DFT results

HSE06+D3 predicts that tetragonal ordered Cd0.75Zn0.25S (space group I-42m, No. 121) has an enthalpy of formation of -0.8 eV per atom.
r2SCAN predicts that hexagonal Ru4B5 (space group P6_3/mmc, No. 194) has an enthalpy of formation of -0.4 eV per atom.
r2SCAN predicts that tetragonal BaCu5Se4 (space group I-4, No. 82) has an enthalpy of formation of -0.6 eV per atom.
r2SCAN gives tetragonal Sr3Be4N4Te (space group I4/mcm, No. 140) an enthalpy of formation of -1.3 eV per atom.
r2SCAN+D4 predicts that α-GeS has an enthalpy of formation of -0.3 eV per atom. In experiments on GeS (Pnma), the formation enthalpy is -69 kJ/mol (orthorhombic).
r2SCAN+rVV10 gives tetragonal Rb2PtI4 (space group P4/mmm, No. 123) an enthalpy of formation of -1.0 eV per atom.
r2SCAN predicts that tetragonal BaScSn (space group I4/mmm, No. 139) has an enthalpy of formation of -0.7 eV per atom.
r2SCAN+rVV10 gives hexagonal SrCuSb (space group P6_3/mmc, No. 194) an enthalpy of formation of -0.8 eV per atom.
r2SCAN predicts that gamma-AlO(OH) (space group Cmc2_1, No. 36) has an enthalpy of formation of -2.5 eV per atom. Experimentally, it has a formation enthalpy of -996.1 kJ/mol, or -2.581 eV/atom (calorimetry).
r2SCAN+rVV10 predicts that Cu3Au-type ScPt3 has an enthalpy of formation of -1.1 eV per atom. Experiment gives it a formation enthalpy of -380 kJ/mol, or -0.98 eV/atom.
r2SCAN gives FeRuIrP2 (space group P3m1) an enthalpy of formation of -0.4 eV per atom.
r2SCAN gives cubic LuIrSb (space group F-43m, No. 216) an enthalpy of formation of -0.9 eV per atom.
r2SCAN+rVV10 predicts that SrO2 (space group I4/mmm) has an enthalpy of formation of -2.2 eV per atom. In experiments on SrO2 (I4/mmm), the formation enthalpy is -633.4 kJ/mol (298 K).
PBE gives tetragonal CsW2P2 (space group I4/mmm, No. 139) an enthalpy of formation of -0.3 eV per atom.
r2SCAN+rVV10 predicts that trigonal KRaBaPt (space group P3m1, No. 156) has an enthalpy of formation of -0.5 eV per atom.
r2SCAN gives LiMgBO3 (space group C2/c) an enthalpy of formation of -2.7 eV per atom.
r2SCAN gives cubic PtCdSb (space group F-43m, No. 216) an enthalpy of formation of -0.4 eV per atom.
r2SCAN gives monoclinic PbTiO4 (space group P2/c, No. 13) an enthalpy of formation of -2.1 eV per atom.
r2SCAN gives rhombohedral Ba4Ca2Al9 (space group R-3m, No. 166) an enthalpy of formation of -0.3 eV per atom.
r2SCAN gives HfMo2Ga4 (space group I4/mmm) an enthalpy of formation of -0.3 eV per atom.
r2SCAN gives tetragonal ReRh2Pt (space group P4mm, No. 99) an enthalpy of formation of -0.1 eV per atom.
r2SCAN gives La4N2Te3 (space group C2/m) an enthalpy of formation of -1.9 eV per atom.
r2SCAN gives tetragonal NaHf4PtPb2 (space group I4/mcm, No. 140) an enthalpy of formation of -0.3 eV per atom.
r2SCAN gives orthorhombic Pb2CdF6 (space group Immm, No. 71) an enthalpy of formation of -2.5 eV per atom.